- InAu₂AsS₄ (space group P1), under 4 GPa: PBEsol (remark: doubtful) mean electronic relative permittivity 14.89, long-wavelength refractive index (mean over directions) 3.859
- NaScTe₂ (space group R3̄m): PBEsol (remark: doubtful) mean electronic relative permittivity 9.831, mean lattice thermal conductivity at 300 K 2.477 W/(m K), lattice thermal conductivity across the c axis at 300 K 2.955 W/(m K), lattice thermal conductivity along the c axis at 300 K 1.520 W/(m K), mean lattice thermal conductivity at 300 K with a single isotope of each element 2.510 W/(m K), long-wavelength refractive index (mean over directions) 3.135
- Y₂TeSeF₂ (space group C2/m), +1% equibiaxial strain in (010): r²SCAN (remark: doubtful) mean electronic relative permittivity 5.771, long-wavelength refractive index (mean over directions) 2.402
- spinel ZnGa2O4 (space group Fd-3m): PBEsol mean electronic relative permittivity 4.249, long-wavelength refractive index (mean over directions) 2.061, birefringence (extraordinary less ordinary index) 0.000; vs measured: electronic permittivity 3.78 (single crystal, infrared ellipsometry), refractive index 2.074 (spinel, single crystal, at 300 nm, ellipsometry)
- Mg₃CdTe₂S₂ (space group Cmm2): PBEsol mean electronic relative permittivity 5.614, long-wavelength refractive index (mean over directions) 2.369
- Sr₂ZnCdC₄N₈ (space group Amm2): r²SCAN mean electronic relative permittivity 3.340, long-wavelength refractive index (mean over directions) 1.827
- K₃HCl₂ (space group P3̄m1), under uniaxial strain of +1.5% in the [112̄0] direction: PBEsol+D3(BJ) mean electronic relative permittivity 2.488, long-wavelength refractive index (mean over directions) 1.577
- β-CuAlO₂: PBEsol (remark: doubtful) mean electronic relative permittivity 4.827, long-wavelength refractive index (mean over directions) 2.197; vs measured: CuAlO2 (R-3m): electronic permittivity 5.1 (single crystal, in the basal plane, fit to refractive-index dispersion from interference fringes)
- ordered MgS₀.₂₅Te₀.₇₅ (space group Pmm2): LDA mean electronic relative permittivity 5.409, long-wavelength refractive index (mean over directions) 2.326
- LaTlO3 (space group P63/mmc), on the lattice of LaInO3: GAM mean electronic relative permittivity 5.128, long-wavelength refractive index (mean over directions) 2.264, birefringence (extraordinary less ordinary index) -0.015
- Li₂SOH₂ (space group Pmn2₁): PBEsol mean electronic relative permittivity 3.201, long-wavelength refractive index (mean over directions) 1.789
- CsVOBr2Cl2 (space group C2): PBEsol (remark: doubtful) mean electronic relative permittivity 3.738, long-wavelength refractive index (mean over directions) 1.933